First-principles data

* ordered Mo0.5W0.5Pt2Si3 in Pm, no. 6: DFT (PBEsol) average volume per atom 14.6 A^3/atom
* HfPdMn in I4mm: DFT (PBEsol) average volume per atom 16.1 A^3/atom
* Ga2Al6N4Sb3As in Cm, no. 8, ε_[010] = +4.5%, uniaxial: r2SCAN meta-GGA average volume per atom 18.8 A^3/atom
* KS in P63/mmc, no. 194, input structure: wurtzite (B4): DFT (PBEsol) average volume per atom 39.6 A^3/atom
* Cu2ZnGeTe4 in C2, no. 5: r2SCAN meta-GGA average volume per atom 27.2 A^3/atom
* Sr2YBiO2Te3 in Cm, no. 8, +1.2% equibiaxial strain in (001): DFT (PBEsol) average volume per atom 27.4 A^3/atom
* PbSn2Se3 in P21/m, no. 11: PET-OMat-S (machine-learned potential) average volume per atom 28.7 A^3/atom
* MnCo4Te6 in R-3, no. 148, -3% equibiaxial strain in (0001): r2SCAN meta-GGA (remark: not the ground state; doubtful) average volume per atom 20.1 A^3/atom
* CsHSe in P21/m, no. 11: HSE06 hybrid DFT average volume per atom 35.2 A^3/atom
* InGaO3 in P61, no. 169: PET-MAD-S 1.6 (machine-learned potential) average volume per atom 15.7 A^3/atom [expt.: InGaO3 (P63/mmc): volume = 11.42 Å³/atom (diffraction)]
* Pd2Cu2Sn in C2/m, no. 12, +3% equibiaxial strain in (001): MS-B86bl average volume per atom 14.8 A^3/atom
* Ba3LaZn4 in P4/mmm, no. 123: r2SCAN meta-GGA average volume per atom 31.8 A^3/atom
* MoZn2 in Cmcm, no. 63: PET-OMat-S (machine-learned potential) average volume per atom 15.0 A^3/atom
* PaRu2In in Fm-3m, no. 225, +1.6% equibiaxial strain in (001): DFT (PBEsol) average volume per atom 18.2 A^3/atom
* ordered W0.25Mo0.75 in P21/m, no. 11: PET-OMat-S (machine-learned potential) average volume per atom 16.2 A^3/atom
* ordered GeS0.25Se0.25Te0.5 in R3m, no. 160, ordered R3m structure with 20% unlike-atom pairs: DFT (PBEsol) average volume per atom 23.3 A^3/atom
* ordered AlP0.5As0.5 in R3m, no. 160, -0.8% equibiaxial strain in (10-10): mBEEF average volume per atom 21.3 A^3/atom
* Ta3N5 in Cmcm, no. 63, ε_[001] = +3%, uniaxial: r2SCAN meta-GGA average volume per atom 13.0 A^3/atom [expt.: unstrained Ta3N5 (Cmcm): volume = 12.73 Å³/atom (diffraction)]
* InGa4N2As3 in R3m, no. 160, ε_[11-20] = +1.2%, uniaxial: PET-MAD-S 1.6 (machine-learned potential) average volume per atom 19.0 A^3/atom
* La2CuSn6 in Amm2, no. 38, +1% equibiaxial strain in (001): PET-OMAD-S (machine-learned potential) average volume per atom 26.5 A^3/atom
* SnSSe in Pm, no. 6: rev-vdW-DF2 average volume per atom 24.6 A^3/atom
* Cu2ZnSiSe4 in Pmn21: r2SCAN meta-GGA average volume per atom 21.1 A^3/atom
* Hf3Zr3GaBi2 in P-62m, no. 189, +4.5% equibiaxial strain in (11-20): r2SCAN meta-GGA average volume per atom 23.6 A^3/atom
* MgSn3O4 in P4mm, no. 99, under 0.5 GPa: r²SCAN+D3(BJ) average volume per atom 17.0 A^3/atom